Computed values

compound & space group & measured & functional & isotropic shear modulus [GPa] & isotropic Young's modulus [GPa] & isotropic Poisson's ratio & elastic constant C11 [GPa] & elastic constant C12 [GPa] & elastic constant C13 [GPa] \\
\hline
D03 triiron silicide & - & shear modulus = 88 GPa (experimental value quoted from Rausch and Kayser), Young's modulus = 200 GPa (polycrystal, 293 K, flexural resonance), C11 = 232 GPa (single crystal, 293 K, ultrasonic), C12 = 156 GPa (single crystal, 293 K, ultrasonic) & revTPSS & 117 & 303 & 0.290 & 326 & 197 & 197 \\
ordered chalcopyrite zinc tin diphosphide & - & - & vdW-DF3-opt2 & 39.1 & 98.5 & 0.260 & 102 & 51.6 & 51.0 \\
α-niobium(IV) oxide & I4$_1$/a, #88 & shear modulus = 97.7 GPa (tetragonal, 298 K, Hill average from single-crystal constants, ultrasonic pulse), Poisson's ratio = 0.318 (tetragonal, 298 K, Hill average from single-crystal constants, ultrasonic pulse), C11 = 433 GPa (low-temperature phase (distorted rutile), single crystal, low temperature), C12 = 93 GPa (single crystal, 293 K), C13 = 171 GPa (low-temperature phase (distorted rutile), single crystal, low temperature) & HSE06 & 99.6 & 263 & 0.319 & 430 & 106 & 176 \\
cubic caesium lead chloride & Pm$\bar{3}$m, #221 & shear modulus = 5.67 GPa (cubic perovskite, single crystal, 323 K, isotropic Hill average from single-crystal elastic constants, ultrasonic pulse), Poisson's ratio = 0.373 (cubic perovskite, 323 K, Hill average of single-crystal constants, pulse ultrasonic elastic constants) & PBE+D3 & 10.1 & 26.6 & 0.315 & 55.7 & 8.0 & 8.0 \\
indium orthoniobate & P2/c, #13 & - & PBE0 & 69.9 & 186 & 0.334 & 277 & 152 & 158 \\
rock-salt yttrium monosulphide & - & shear modulus = 48.88 GPa (single crystal, isotropic average of ultrasonic single-crystal elastic constants), Young's modulus = 125.5 GPa (single crystal, isotropic average of ultrasonic single-crystal elastic constants), Poisson's ratio = 0.284 (NaCl type, polycrystal), C11 = 250 GPa, C12 = 20 GPa & HSE06 & 47.4 & 123 & 0.297 & 244 & 30.0 & 30.0 \\
ZB gallium monoarsenide & - & shear modulus = 48.7 GPa, Young's modulus = 119 GPa (single crystal), Poisson's ratio = 0.24, C11 = 119 GPa (300 K), C12 = 53.8 GPa (cubic, single crystal) & B3LYP & 45.7 & 110 & 0.205 & 106 & 40.2 & 40.2 \\
zircon-type holmium vanadate & - & C11 = 246.4 GPa & LDA & 56.3 & 151 & 0.342 & 292 & 61.2 & 98.1 \\
neodymium(III) phosphate & P2$_1$/c, #14 & shear modulus = 61 GPa (polycrystal), Young's modulus = 157 GPa (polycrystal) & B3LYP & 56.9 & 147 & 0.289 & 241 & 70.1 & 76.4 \\
wolfram & Im$\bar{3}$m, #229 & shear modulus = 161 GPa (polycrystal, 293 K), Young's modulus = 407 GPa (bcc, 293 K), Poisson's ratio = 0.28 (bulk), C11 = 523.3 GPa (single crystal, 298 K), C12 = 204.37 GPa (cubic, single crystal, 297 K) & r2SCAN & 162 & 417 & 0.284 & 557 & 204 & 204 \\
GdPdBi & F-43m & Young's modulus = 102 GPa (half-Heusler, polycrystal, spark plasma sintered, PEM) & AM05 & 40.0 & 104 & 0.294 & 138 & 56.9 & 56.9 \\
rutile iron difluoride & P4$_2$/mnm, #136 & C11 = 126.5 GPa (1.5 K), C12 = 92.75 GPa (298 K), C13 = 93.04 GPa (1.5 K) & optB88-vdW & 30.9 & 84.3 & 0.363 & 115 & 94.6 & 86.7 \\
NbN & Fm-3m & shear modulus = 165 GPa (Voigt average of elastic constants measured by neutron scattering), Young's modulus = 400 GPa (sound velocity), Poisson's ratio = 0.26 (sound velocity), C11 = 608 GPa (295 K, neutron scattering), C12 = 134 GPa (295 K, neutron scattering) & optB86b-vdW & 133 & 350 & 0.319 & 710 & 128 & 128 \\
PrFe4P12 & Im-3 & - & LDA & 131 & 317 & 0.209 & 370 & 87.6 & 87.6 \\
skutterudite rhodium triarsenide & - & - & rev-vdW-DF2 & 74.8 & 186 & 0.242 & 228 & 65.4 & 65.4 \\
NaCrSi$_2$O$_6$ & C2/c, #15 & - & vdW-DF-cx & 72.7 & 182 & 0.251 & 224 & 89.8 & 58.1 \\